Computed values

| Compound | Symmetry | Case | Theory | Remark | Result | experiment |
|---|---|---|---|---|---|---|
| LiBiO3 | R-3c | - | DFT-PBE | - | atomic volume 12.4 Å^3/atom | - |
| TaW6Mo | P2/m | neutral Mo-on-Ta antisite, 32-atom cell | DFT-PBEsol | - | density of electronic states g(E) within roughly 0.4 eV on either side of the Fermi level 0.451 states/eV per atom | - |
| β-strontium disilicide | #141 | - | optB88-vdW | - | density of electronic states g(E) within roughly 0.2 eV on either side of the Fermi level 0.298 states/eV per atom | - |
| yttrium aluminum nitride YAl3N4 | #156 | (11-20) surface plane, slab thickness = 6.5 Å | DFT-PBEsol | - | IP 4.56 eV | - |
| tistarite (titanium(III) oxide) | - | (0001) surface plane, slab thickness = 6.9 Å | DFT-PBE | - | density of electronic states g(E) within roughly 0.2 eV on either side of the Fermi level 1.224 states/eV per atom | - |
| Ni3Sn2Sb2 | C2/m | - | DFT-PBEsol | - | atomic volume 17.8 Å^3/atom | - |
| lead tin selenide Pb2SnSe3 | #139 | - | DFT-r2SCAN | - | ΔE_f -0.59 eV/atom | - |
| Cs3OCl | #62 | (010) surface plane, slab thickness = 9.0 Å | DFT-PBE | - | electron affinity 1.12 eV | - |
| TiGeSi2C2Sn2 | P3m1 | - | DFT-r2SCAN | - | atomic volume 18.7 Å^3/atom | - |
| indium aluminum gallium nitride In2Al3GaN6 | #1 | - | DFT-PBE | doubtful: it includes the strain energy of another functional's geometry | energy of mixing ΔE_mix (reference states: InAl2N3 and InGa2N3, both in space group Cmc21) 1.755 meV per atom | - |
| Al4P3As | #160 | (11-20) surface plane, slab thickness = 7.9 Å | PBE+D3 | - | IP 5.80 eV | - |
| TaP4 | P4/mmm | (101) surface, 10.8 Å film | MACE-MPA-0 (machine-learned potential) | - | surface energy σ 0.88 J/m² | - |
| Co-Ni-Cu-Al compound CoNiCu2Al6 | #156 | substitutional Au impurity at the Cu site (next to 8 Al and 3 Co), 1 out of 6 | PET-MAD-S 1.6 (machine-learned potential) | - | substitution energy E_sub -0.12 eV | - |
| Ga2AlP2As | #44 | - | DFT-PBEsol | - | atomic volume 21.0 Å^3/atom | - |
| 2H-WSSe | - | atomically thin sheet, 4L | r2SCAN+D3(BJ) | doubtful | workfunction 3.30 eV | - |
| BaSrCd4As4 | P-3m1 | neutral Ba-on-Cd antisite (site 1 of 2), 30-atom cell | HSE06@PBE | - | calculated largest spacing between adjacent energy levels near the Fermi level 0.903 eV; calculated HOMO-LUMO gap 0.903 eV | - |
| AlCu | - | (11-20) film, about 10 Å thick | r2SCAN+D3(BJ) | - | workfunction 4.13 eV | - |
| Hf2GeSi3 | #5 | - | MACE-MPA-0 (machine-learned potential) | - | atomic volume 16.5 Å^3/atom | - |
| Sc2Pt3Si2 | Pbam | - | MACE-MPA-0 (machine-learned potential) | - | atomic volume 16.2 Å^3/atom | volume 15.87 Å³/atom (298 K, diffraction) |
| aluminium chloride | #12 | atomically thin sheet, 2L | PBE+D3(BJ) | - | cleaving energy 0.19 J/m² | - |
| cadmium zinc telluride CdZn3Te4 | #6 | substitutional Al impurity at the Zn site (site 3 of 3), 16.7% Al-doped | r2SCAN+D4 | - | calculated largest spacing between adjacent energy levels near the Fermi level 1.315 eV; calculated HOMO-LUMO gap 0.000 eV | - |
| chalcopyrite copper aluminum disulfide | #122 | - | PET-MAD-S 1.6 (machine-learned potential) | - | atomic volume 18.4 Å^3/atom | volume 18.38 Å³/atom (diffraction) |
| rock-salt ZrN | Fm-3m | (001) surface, 4.6 Å film | PW91 | doubtful: it includes the strain energy of another functional's geometry | surface energy σ 1.37 J/m² | - |
| gallium aluminum phosphide GaAl2P3 | #156 | (11-20) surface plane, slab thickness = 9.7 Å | DFT-PBEsol | - | electron affinity 4.70 eV | - |
| LiSbTe2 | #164 | (10-10) surface plane, slab thickness = 7.4 Å | DFT-HSE06 | - | electron affinity 3.88 eV | - |
| HZO | #7 | (010) surface plane, slab thickness = 5.2 Å | revTPSS | - | electron affinity 3.08 eV | - |
| TaAsP | #12 | (100) surface plane, slab thickness = 8.0 Å | DFT-r2SCAN | - | surface energy σ 1.46 J/m² | - |
| CoNiGeSi | #4 | (100) surface plane, slab thickness = 4.6 Å | WC | - | workfunction 4.57 eV | - |
| Y-Ni-Pd-Al compound Y3NiPd2Al3 | #174 | - | MACE-MPA-0 (machine-learned potential) | - | G_VRH 33.44 GPa; Hill-averaged Young's modulus 88.26 GPa; highest Gamma-point phonon wavenumber of the calculated cell 260.6 cm^-1; energy of mixing ΔE_mix (reference states: YPdAl and YNiAl, both in space group P-62m) 14.65 meV per atom; Poisson's ratio (Voigt–Reuss–Hill average) 0.320; polycrystalline longitudinal sound velocity 4.676 km s⁻¹ | - |
| LuSi2TaO8 | #119 | - | HSE06@PBE | - | calculated bandgap energy 5.58 eV | - |
| Na2TaNbO6 | P4mm | - | MACE-MPA-0 (machine-learned potential) | - | ΔE_f -2.68 eV/atom | - |
| gallium aluminum indium nitride Ga3AlIn2N6 | #157 | (10-10) surface plane, slab thickness = 9.9 Å | HSE06@PBE | - | electron affinity 3.87 eV | - |